DFT results

When LuNiF6 (No. 132) is calculated with DFT-r2SCAN, the max. atomic spin moment ms is 2.230 Bohr magnetons.

We ran DFT-HSE06 on SiGe (No. 51) (uniaxial [001] strain of -1.6%) and found that its computed direct band gap is 1.071 eV.

We ran DFT-PBEsol on Hf3Ge3N8 (No. 146) (remark: doubtful) and found that its heat of formation is -0.70 eV atom⁻¹.

When palladium (at p = 1.5 GPa) is calculated with GFN1-xTB (tight binding), the average volume per atom is 15.7 Å³/atom. Experiment gives Pd (Fm-3m) at ambient pressure a volume of 14.71 Å³/atom (diffraction).

When RbNaH2O2 (Pm) (-3% uniaxial strain along [001]) is calculated with HSE06@PBE, the computed direct band gap is 4.371 eV.

We ran TPSS on TaNb7N8 (No. 25) (uniaxial [010] strain of +4.5%) and found that its electronic density of states near the Fermi level (within about 0.4 eV) is 0.177 states/eV per atom.

When AlGaN2 (No. 156) (uniaxial [1-100] strain of -1.5%) is calculated with DFT (LDA), the hole eff. mass (directional harmonic avg.) is 0.589 m_0, the E(ε) − E(0) is 2.389 meV/atom and the uniaxial normal stress (compression negative) is -4.751 GPa.

When GeSi2 (No. 44) ((001) plane strained biaxially by +0.8%) is calculated with DFT (LDA), the E(ε) − E(0) is 1.344 meV/atom and the half-trace of the in-plane stress tensor (compression negative) is 1.315 GPa.